Simulation summary

rhombohedral Al2CaO6Sn [R3] by HSE06 -> calculated minimum direct band gap 4.459 eV
tetragonal Ga3P2Sb [I-4m2], +2.4% equibiaxial strain in (001), other strain components zero by HSE03 -> calculated minimum direct band gap 0.890 eV [experiment: Ga3P2Sb (alloy, F-43m): band gap 1.65 eV (film)]
MgMoN2 [P63/mmc], +4.5% shear strain between [0001] and [11-20] by PBE0-1/3 -> calculated minimum direct band gap 3.471 eV
In3GaSe4 [R3m], -1.6% uniaxial strain along [11-20] by HSE06+D3(BJ) -> calculated minimum direct band gap 1.226 eV, energy relative to the unstrained structure 1.537 meV per atom, σ_uniaxial (tensile > 0) -1.156 GPa
monoclinic Al3AsPSb [Cm] by PBEsol -> calculated minimum direct band gap 0.764 eV
rhombohedral AtBa2CsO6 [R-3], in the RbBa2O6At lattice by HISS -> calculated minimum direct band gap 4.725 eV
ZnPbO3 [R32] by HISS -> calculated minimum direct band gap 1.913 eV
Ga2O3 [Pbcn] by mBEEF -> calculated minimum direct band gap 3.253 eV [experiment: Ga2O3 (β, C2/m): smallest direct gap 4.9 eV (ARPES)]